Compound & Symmetry & System & experimental value & Method & Remark & Result \\
\hline
Mn$_2$Fe$_3$AlB$_4$ & Pmmm & - & - & DFT-r2SCAN & - & mass density 6.41 g/cm³; decomposition energy (negative if stable) 58 meV atom⁻¹; cohesive energy E$_c$ 5.19 eV atom⁻¹; N(E$_F$) 0.33 per eV per atom \\
Pt$_3$Sc$_4$GeO$_{14}$ & R$\bar{3}$m & - & - & DFT-r2SCAN & - & mass density 7.49 g/cm³; decomposition energy (negative if stable) 10 meV atom⁻¹; cohesive energy E$_c$ 5.79 eV atom⁻¹ \\
CsGdOs4Si2As2 & P4/mmm & - & - & DFT-r2SCAN & - & volume 20.8 Å³/atom \\
rock-salt BaO & Fm-3m & - & - & the study of doping limits (r2SCAN, against HSE06's band edges) & - & p-type doping limit relative to the valence band maximum 0.24 eV; n-type doping limit below the CBM -0.81 eV \\
Y$_3$Ni$_{25}$(0001) slab & P$\bar{3}$m1 & - & - & DFT-r2SCAN & - & surface formation energy 1.94 J/m2 \\
SnGe7 & P-43m & - & - & r2SCAN+rVV10 & - & volume 24.0 Å³/atom \\
CeZnAsN & P4/nmm & - & - & r2SCAN+rVV10 & - & magnetization M 0.00 μ_B/atom \\
NaAgSnTe$_2$ & P4/nmm & - & - & r2SCAN+rVV10 & - & mass density 6.00 g/cm³; decomposition energy (negative if stable) 14 meV atom⁻¹; cohesive energy E$_c$ 3.02 eV atom⁻¹ \\
Sc$_7$Ti$_{22}$TaW$_3$N$_{33}$(1 1 0) slab & P1 & - & - & DFT-r2SCAN & - & surface formation energy 2.18 J/m2 \\
ScAl$_3$O$_6$ & Pna2$_1$ & - & - & DFT-HSE06 & - & calculated E$_g$ 6.93 eV \\
Lu$_3$O & P$\bar{3}$m1 & - & - & DFT-r2SCAN & - & mass density 9.43 g/cm³; decomposition energy (negative if stable) 66 meV atom⁻¹; cohesive energy E$_c$ 5.50 eV atom⁻¹; N(E$_F$) 0.37 per eV per atom \\
RuCuAl$_2$ & P4/mmm & - & - & DFT-r2SCAN & - & shear modulus G 95 GPa; Young's modulus 242 GPa \\
CaInN(11$\bar{2}$0) slab & P6$_3$mc & - & - & DFT-r2SCAN & - & surface formation energy 0.94 J/m2 \\
SrPbYTaO$_6$ & R3 & - & - & DFT-r2SCAN & - & magnetization M 0.00 μ_B/atom \\
KNaMgSnSe$_4$ & I$\bar{4}$ & - & - & r2SCAN+rVV10 & - & volume 28.9 Å³/atom \\
BAs$_3$O$_6$ & P2$_1$ & - & - & DFT-HSE06 & - & calculated smallest valence-to-conduction band separation at the same k-point 5.45 eV; calculated electronic band gap E$_g$ with SOC included 5.43 eV; mass density 3.06 g/cm³; decomposition energy (negative if stable) 19 meV atom⁻¹ \\
Ti$_2$Ir$_2$SnTe(2 1 3) slab & I$\bar{4}$2d & - & - & DFT-r2SCAN & may be polar & surface formation energy 1.77 J/m2 \\
Hf2Zr4Ru5Pt2 & I4/mmm & (001) surface & - & BEEF-vdW, on RPBE's structures & - & BEEF-vdW hydrogen adsorption energy E$_{ads}$ -0.26 eV; E$_{ads}$ of OH (BEEF-vdW) 0.08 eV; BEEF-vdW adsorption energy of H relative to that of OH -0.34 eV \\
K$_2$Ba$_6$Ge$_4$Te$_5$ & C2 & - & - & DFT-HSE06 & - & calculated smallest valence-to-conduction band separation at the same k-point 1.58 eV; calculated electronic band gap E$_g$ with SOC included 1.51 eV \\
SiN & Pbca & - & - & DFT-r2SCAN & - & incompressibility 170 GPa \\
Ti$_3$WGe$_4$Sb$_4$ & P4mm & - & - & DFT-r2SCAN & - & shear modulus G 86 GPa; Young's modulus 208 GPa \\
SrScTi3SiN3 & Cmcm & - & - & DFT-r2SCAN & - & calculated E$_g$ 0.00 eV \\
SrZnPF & P4/nmm & - & volume 18.31 Å³/atom (diffraction) & DFT-r2SCAN & - & volume 18.1 Å³/atom \\
AgCu2SbS4 & I-4 & - & - & DFT-HSE06 & - & calculated smallest valence-to-conduction band separation at the same k-point 0.83 eV; calculated electronic band gap E$_g$ with SOC included 0.82 eV; mass density 4.75 g/cm³; decomposition energy (negative if stable) 19 meV atom⁻¹ \\
ZnGe$_2$I$_6$ & Cm & - & - & DFT-r2SCAN & - & volume 38.1 Å³/atom \\
ferberite (FeWO4) & P2/c & u: Fe 1 & - & r2SCAN+U with 1 eV on Fe & - & η$_{OER}$ 0.89 V; free energy change from *OH to *O 2.12 eV; ΔG_OH* 0.51 eV \\
LaRh & P63/mmc & (21-31) surface & - & DFT-r2SCAN & - & electron work function 2.92 eV \\
NaZr$_2$N$_3$ & P6$_3$/mmc & - & - & DFT-r2SCAN & - & incompressibility 139 GPa \\
GdTaO$_4$(1 0 0) slab & P2$_1$/c & - & - & DFT-r2SCAN & about 1.4 eV more on a face of like energy & χ (semilocal DFT) 1.71 eV; IE (semilocal DFT) 5.82 eV \\
CrNb4V2SiO20 & Pm & (010) surface & - & r2SCAN+rVV10 & a learned potential puts a cut that couldn't be used 0.21 J/m² lower & χ (semilocal DFT) 6.81 eV; IE (semilocal DFT) 8.65 eV \\
LaCuSi & I4$_1$md & - & - & DFT-r2SCAN & - & shear modulus G 40 GPa; Young's modulus 105 GPa \\
SrZrN$_2$ & R$\bar{3}$m & - & - & DD-r2SCANH with spin-orbit coupling & - & calculated E$_g$ 1.23 eV \\